With PBEsol, we obtain for intermetallic YCo5 [P6/mmm] an electronic density of states near the Fermi level (within about 0.2 eV) of 1.512 states/eV per atom, a spin polarization near the Fermi level of -78.37 % and a maximum site-projected spin moment of 1.567 μ_B. When it is measured, the ordered moment is 1.72 μB (for Co, polarized neutron diffraction). With rev-vdW-DF2, we obtain for Au2Ga [I4/mmm] an electronic density of states near the Fermi level (within about 0.2 eV) of 0.322 states/eV per atom and a Fermi-surface average of v_F of 10.03 10⁵ m/s. Calculations on Pd2HgNiO4 (palladium mercury nickel oxide) [C2/m] with LDA yield an electronic density of states near the Fermi level (within about 0.2 eV) of 0.446 states/eV per atom. Calculations on silver copper sulfide [P4/nmm] ((100) in-plane biaxial strain of +1.2%) with PBEsol (remark: doubtful) yield an electronic density of states near the Fermi level (within about 0.2 eV) of 0.084 states/eV per atom. With PBEsol, we obtain for intermetallic W2Mo [P-3m1] (+3% (0001) biaxial strain, out-of-plane dimension fixed) an electronic density of states near the Fermi level (within about 0.2 eV) of 0.518 states/eV per atom, a Fermi-surface average of v_F of 7.324 10⁵ m/s, an E_strained − E_unstrained of 57.62 meV atom⁻¹ and an average in-plane normal stress (+ tensile, − compressive) of 18.61 GPa. Calculations on RuNi2Ge (ruthenium nickel germanide) [Fm-3m] (at the lattice parameters of RuNi2Cd) with PBE yield an electronic density of states near the Fermi level (within about 0.2 eV) of 1.386 states/eV per atom, a Fermi-surface average of v_F of 2.188 10⁵ m/s, a spin polarization near the Fermi level of -39.75 % and a maximum site-projected spin moment of 1.003 μ_B. With r²SCAN, we obtain for TiInO3 [R3c] an electronic density of states near the Fermi level (within about 0.2 eV) of 0.583 states/eV per atom. Calculations on MoReS2Te2 [P-6m2] with LDA yield an electronic density of states near the Fermi level (within about 0.2 eV) of 0.429 states/eV per atom. With PBE, we obtain for Ti2CGe [P6_3/mmc] (at the lattice parameters of Ti2CSn) an electronic density of states near the Fermi level (within about 0.2 eV) of 0.509 states/eV per atom. With PBE+D4, we obtain for LiBSTe [Pmm2] an electronic density of states near the Fermi level (within about 0.2 eV) of 0.167 states/eV per atom and a Fermi-surface average of v_F of 9.763 10⁵ m/s. With LDA, we obtain for an atomically thin sheet of PbHfNP an electronic density of states near the Fermi level (within about 0.2 eV) of 0.340 states/eV per atom. With r²SCAN, we obtain for lithium antimonide [P4/mmm] an electronic density of states near the Fermi level (within about 0.2 eV) of 0.456 states/eV per atom and a Fermi-surface average of v_F of 5.357 10⁵ m/s. With PBE, we obtain for B2 ScAl [Pm-3m] an electronic density of states near the Fermi level (within about 0.2 eV) of 0.414 states/eV per atom, a Fermi-surface average of v_F of 4.626 10⁵ m/s, a shear modulus (VRH average) of 41.20 GPa, a Hill-averaged Young's modulus of 104.6 GPa, a C11 of 90.81 GPa and a C12 of 68.26 GPa. With LDA, we obtain for PdO2 [Fm-3m] an electronic density of states near the Fermi level (within about 0.2 eV) of 0.614 states/eV per atom and a Fermi-surface average of v_F of 3.947 10⁵ m/s. Calculations on MoZrS4 [P-6m2] with PBE+D3(BJ) (remark: doubtful) yield an electronic density of states near the Fermi level (within about 0.2 eV) of 0.170 states/eV per atom. With LDA, we obtain for Ta4NbC5 (tantalum niobium carbide) [R-3m] (+3% (0001) biaxial strain, out-of-plane dimension fixed) an electronic density of states near the Fermi level (within about 0.2 eV) of 0.370 states/eV per atom, an E_strained − E_unstrained of 46.51 meV atom⁻¹ and an average in-plane normal stress (+ tensile, − compressive) of 21.64 GPa.